Cl1 H1 Li2 O1 [No. 62] by GGA-PBEsol => electron effective mass 0.57 m_e
Cs1 I3 Pb1 [No. 221] by LDA => volume 46.1 Å³/atom [experimental value: Cs1 I3 Pb1 (Pnma): volume = 44.51 Å³/atom (295 K, diffraction)]
Sb2 Sn1 Te4, two-dimensional structure, biaxial strain ε_∥ = +1% by HSE06@PBE => ionization potential 4.90 eV
rhombohedral GeSe, +2% (0001) biaxial strain by GGA-PBEsol => lattice constant a 3.998 Å, lattice constant c 9.609 Å, density 5.679 g/cm³, mean distance to the nearest neighbour 2.703 Å, shortest distance from Ge to its first shell of neighbours 2.703 Å, longest distance from Ge to its first shell of neighbours 2.924 Å [experimental value: unstrained GeSe (R3m): c = 10.01 Å (powder XRD); unstrained GeSe (orthorhombic, Pnma): density = 5.6 g/cm³ (298 K)]
Cr1 Nb1 Si1 [No. 189] by GGA-PBEsol => volume 13.7 Å³/atom
wurtzite SnC by rev-vdW-DF2 => density 6.685 g/cm³, mean distance to the nearest neighbour 2.191 Å, lattice constant a 3.576 Å, lattice constant c 5.863 Å, shortest distance from Sn to another atom 2.191 Å
ordered Sn0.5Ge0.5O [No. 129], (001) biaxial strain, ε_∥ = +3%, ε_⊥ = 0 by LDA (remark: without LO-TO splitting) => highest zone-center phonon 520 cm-1
Cu2 Se4 Sn1 Zn1 [No. 121], +0.5% (100) biaxial strain by PET-MAD-S 1.6 (machine-learned potential) => volume 23.3 Å³/atom [experimental value: unstrained Cu2 Se4 Sn1 Zn1 (I-42m): volume = 22.93 Å³/atom (diffraction)]